{"formula": "Ca3Cr2Si3O12", "sg": "Ia-3d, no. 230", "xc": "HSE06", "computed E_gap [eV]": 5.37}
{"formula": "Zr2NbAl", "sg": "Cmcm", "case": "(111) surface", "xc": "r2SCAN", "E_vac − EF [eV]": 3.55}
{"formula": "TiVMnFe5", "sg": "P4/mmm, no. 123", "xc": "r2SCAN", "highest magnetic moment on any atom [Bohr magnetons]": 2.92, "Js [T]": 1.27, "magnitude of the spin polarisation P at the Fermi energy [%]": 47}
{"formula": "Mn10Ge3Si3", "sg": "P-62m, no. 189", "xc": "r2SCAN", "modulus of rigidity (G) [GPa]": 76, "E-modulus [GPa]": 191}
{"formula": "orthorhombic GeS", "xc": "Boltzmann transport at a constant relaxation time (r2SCAN's bands fitted to HSE06's, with spin-orbit coupling)", "m*_cond (p = 10²¹ cm⁻³, T = 600 K) [m_0]": 1.07, "p-type Seebeck coefficient S (CRTA, p = 10²¹ cm⁻³, T = 600 K) [μV/K]": 121, "thermoelectric power factor (PF) anisotropy ratio, best/worst axis, with electron doping optimized for the best axis (T = 600 K)": 2.5, "p-type power factor anisotropy at 600 K (best-axis peak over worst-axis value at the same doping)": 2.5, "Fermi surface complexity factor at an electron concentration of 10²¹ cm⁻³ and 600 K": 6.3, "Fermi surface complexity factor at a hole concentration of 10²¹ cm⁻³ and 600 K": 3.1}
{"formula": "ThNiSn", "sg": "Pnma, no. 62", "xc": "r2SCAN", "B0 [GPa]": 98}
{"formula": "GaB4N5", "sg": "I-4m2, no. 119", "case": "temperature: 300, grain: 20", "xc": "Boltzmann equation in r2SCAN", "average κL at 300 K (BTE, r2SCAN) [W/mK]": 179.46, "minimum principal component of κph(300 K) from the BTE at the r²SCAN level [W/mK]": 83.05, "lattice thermal conductivity anisotropy ratio κ_max/κ_min at 300 K (BTE, r2SCAN)": 2.74, "mean ratio of phonon line width to phonon frequency at 300 K (DFT-BTE, r2SCAN) [%]": 0.15, "r2SCAN BTE coherent share of κ_lat at 300 K [%]": 0.15, "r²SCAN κl,avg at T = 300 K and grain size d = 20 nm [W/mK]": 28.8}
{"formula": "Sc20Zr7N26", "sg": "R3m", "case": "wavelength: 555, thickness: 200", "xc": "PBEsol", "CIELAB a*": 2, "CIELAB yellow-blue coordinate b*": -21, "CIELAB chroma": 22, "integrated solar absorptance A_sol of an optically flat surface [%]": 51, "daylight transmittance at a film thickness of 200 nm [%]": 7, "bandwidth of hyperbolic dispersion [eV]": 0.00}
{"formula": "CaMg2Bi2", "sg": "P-3m1, no. 164", "xc": "Meep, on r2SCAN with the gap of HSE06", "wire grid polarizer contrast ratio at 365 nm [dB]": 42.3, "TM transmittance of the wire-grid polarizer at 365 nm [%]": 63}
{"formula": "Na2B4O7", "sg": "I4_1cd, no. 110", "xc": "DD-RSH-CAM", "computed DD-RSH-CAM Eg(min. direct) − Eg(fundamental) [eV]": 0.00}
{"formula": "Mg5Pd5Sb", "sg": "R3m, no. 160", "xc": "r2SCAN+rVV10", "modulus of rigidity (G) [GPa]": 30, "E-modulus [GPa]": 80}
{"formula": "In3SnO6", "sg": "R-3", "xc": "r2SCAN", "frequency of the lowest Γ-point optical mode [cm⁻¹]": 89, "highest Γ-point phonon frequency without LO–TO splitting [cm⁻¹]": 582}
{"formula": "SrTi3O7", "sg": "P21/m", "xc": "HSE06", "computed E_gap [eV]": 4.23}
{"formula": "SnAsTe3", "sg": "P2_1/m, no. 11", "xc": "r2SCAN", "ΔEf [eV/atom]": -0.07}
{"formula": "InWO4", "sg": "P-3m1, no. 164", "xc": "r2SCAN", "net spin moment [μB per atom]": 0.00}
{"formula": "TlNi3ScHf3Te8", "sg": "P3m1", "xc": "HSE06", "computed E_gap [eV]": 0.00}
{"formula": "AgZn2InSe4", "sg": "I-42m", "case": "temperature: 300", "xc": "Boltzmann equation in PET-MAD, on a structure that the potential relaxed and DFT didn't", "mean phonon thermal conductivity κph at 300 K from the Peierls-Boltzmann equation with a learned interatomic potential [W/mK]": 2.24, "largest principal value of the lattice thermal conductivity tensor at 300 K (machine learning interatomic potential, phonon BTE) [W/mK]": 2.35, "LTC in the most thermally resistive direction at 300 K from the phonon Boltzmann equation with MLIP force constants [W/mK]": 2.02, "ratio of κL along the most conductive direction to that along the least conductive at 300 K (Boltzmann transport, ML interatomic potential)": 1.16, "MLIP-BTE average κ_lat at 300 K with no isotope scattering [W/mK]": 2.26, "mean relative phonon linewidth at 300 K (BTE, machine-learning potential) [%]": 2.69}
{"formula": "BeB2O4", "sg": "P-1, no. 2", "xc": "r2SCAN", "ΔEf [eV/atom]": -2.68}
{"formula": "K2Sr6Cd7Ge39", "sg": "R3, no. 146", "xc": "r2SCAN+rVV10", "ΔEf [eV/atom]": -0.17}
{"formula": "MgBi2", "sg": "I4/mmm", "xc": "optB86b-vdW", "computed E_gap [eV]": 0.00}
{"formula": "Li5NbO5", "sg": "C2/m", "case": "(110) surface", "xc": "r2SCAN", "surface formation energy [J/m²]": 0.71}
{"formula": "Nb3Te4", "sg": "P6_3/m, no. 176", "xc": "r2SCAN+rVV10", "V/N [A^3/atom]": 26.0, "lab value": "volume 25.69 Å³/atom (diffraction)"}
{"formula": "Ga2Si3Se2(10-12) surface", "sg": "P-3m1, no. 164", "xc": "r2SCAN+rVV10", "surface formation energy [J/m²]": 1.12}
{"formula": "Tl2InGaTe4", "sg": "P4_2/mcm, no. 132", "xc": "AMSET without the carriers' screening of phonons (r2SCAN's bands fitted to HSE06's, with spin-orbit coupling)", "POP share of the total electron scattering rate at 600 K (pure crystal) [%]": 97, "best-to-worst-axis S²σ ratio at 600 K from AMSET, at the electron concentration that maximizes the best-axis S²σ": 1.7, "peak n-type thermoelectric power factor S²σ at 600 K along the most favorable axis, from AMSET [μW/(cm K²)]": 23.4, "electrical conductivity at an electron concentration of 10¹⁹ cm⁻³ and 600 K (AMSET) [S/cm]": 31, "electron mobility at n = 10¹⁹ cm⁻³ and 600 K (AMSET) [cm2/V·s]": 19}
{"formula": "CoNiBe2", "sg": "Fm-3m, no. 225", "xc": "r2SCAN+rVV10", "modulus of rigidity (G) [GPa]": 147, "E-modulus [GPa]": 359}
{"formula": "Cd3Zn5Br16(001) surface", "sg": "C2, no. 5", "xc": "r2SCAN+rVV10", "surface formation energy [J/m²]": 0.24}
{"formula": "WO3(010) surface", "sg": "P2_1, no. 4", "xc": "r2SCAN", "surface formation energy [J/m²]": 1.05}
{"formula": "In2S3", "sg": "Fddd", "xc": "r2SCAN", "modulus of rigidity (G) [GPa]": 31, "E-modulus [GPa]": 77}
{"formula": "Lu2AsTe", "sg": "R-3m, no. 166", "xc": "r2SCAN+rVV10", "current spin polarisation (positive for majority spin) [%]": 0.00, "root-mean-square Fermi speed ⟨v_F²⟩^(1/2) [10⁵ m/s]": 6.98, "smallest principal plasma frequency [eV]": 3.24, "electron mean free path–resistivity product λρ_0 [10⁻¹⁶ Ω m²]": 19.6, "ρλ along the best axis [10⁻¹⁶ Ω m²]": 16.2, "resistivity scaling figure of merit ρ0 × λ (worst axis) [10⁻¹⁶ Ω m²]": 33.2}
{"formula": "Zn3WN4", "sg": "Pmn2_1, no. 31", "xc": "r2SCAN", "r2SCAN-BTE phonon thermal conductivity at 300 K, maximised over all directions [W/mK]": 41.30}
{"formula": "VMoO5F", "sg": "Pc", "xc": "Meep, on r2SCAN+U with the gap of HSE06", "wire grid polarizer contrast ratio at 248 nm [dB]": 38.4, "TM transmittance of the wire-grid polarizer at 248 nm [%]": 39}
{"formula": "TlYHgTe3", "sg": "Cmcm, no. 63", "case": "temperature: 300", "xc": "Boltzmann equation in r2SCAN", "mean ratio of phonon line width to phonon frequency at 300 K (DFT-BTE, r2SCAN) [%]": 9.70}